[r2SCAN+D3(BJ)] orthorhombic silicon diselenide, -1.5% biaxial strain in the (001) plane: calculated energy band gap = 2.0 eV [measured: unstrained SiSe2 (phase not stated): band gap 2.4 eV]
[WC] Sn₂GeSi₅ in Ima2 (remark: doubtful: the gap is so narrow that the bands may be crossed or inverted): calculated energy band gap = 0.1 eV
[evGW@r2SCAN] CdIn₂GeP₄ in I4̄2m, on the lattice of CdIn2GeAs4: calculated energy band gap = 0.8 eV
[DFT-r2SCAN] BaP2O6 in C2/c, on the lattice of BaAs2O6: calculated energy band gap = 5.1 eV
[DFT-HSE06] CoI₃ in C2/m, +1.6% uniaxial strain along [010], other dimensions held: calculated energy band gap = 1.6 eV
[LDA (VWN)] GaSiP in R3m: calculated energy band gap = 0.9 eV
[HSEsol] ZrRhAl₅ in P4/mmm, -2.4% biaxial strain in the (100) plane: calculated energy band gap = 0.0 eV
[GW (G0W0@HSE06)] Y2ScGaO6 in R-3: calculated energy band gap = 6.8 eV
[DFT-HSE06] Ag₄CuAl₃ in P2/m: calculated energy band gap = 0.0 eV
[DFT-HSE06] Hf₃V₄N₇ in C2/m: calculated energy band gap = 0.0 eV
[r2SCAN+rVV10] L21 Ni₂CuSn: calculated energy band gap = 0.0 eV
[DFT-HSE06] LiAgGa₂Sn₂Se₈ in Imm2, on the lattice of LiAgAl2Sn2Se8: calculated energy band gap = 0.9 eV
[MS1] BiInO₃ (bismuth indate) in Pcca: calculated energy band gap = 1.6 eV
[DFT-r2SCAN] PbSrCrSnO₆ in F4̄3m: calculated energy band gap = 0.0 eV
[DFT-HSE06] Na₃CrH₆ in C2/m, -0.5% biaxial strain in the (001) plane: calculated energy band gap = 4.5 eV
[RS-DDH] Cs₂InF₅ in P4/mmm: calculated energy band gap = 9.8 eV
[DFT-HSE06] Ti₈SnGeN₄O₂ in Imm2, -3.6% biaxial strain in the (001) plane, other dimensions held: calculated energy band gap = 0.0 eV
[DFT-PBEsol] MoRu₆ in C2/m, -2.4% biaxial strain in the (001) plane: calculated energy band gap = 0.0 eV
[DFT-HSE06] BaPdS₂ in Cmcm, -1% biaxial strain in the (001) plane: calculated energy band gap = 1.6 eV
[r2SCAN+rVV10] Ti₃GeSi₅ in I4mm: calculated energy band gap = 0.0 eV
[M06-SX] N (nitrogen) in C222₁, at 0.5 GPa: calculated energy band gap = 10.1 eV [measured: N2 (Pa-3): optical gap 8.5 eV (film, 6 K, VUV absorption)]
[PBEsol+DMFT] TaCo₂ in Fd3̄m, -3% uniaxial strain along [111]: calculated energy band gap = 0.0 eV
[HISS] NbNiPt in Pma2, on the lattice of NbCuNi: calculated energy band gap = 0.0 eV
[DFT-HSE06] CaPdSb in P6₃/mmc: calculated energy band gap = 0.0 eV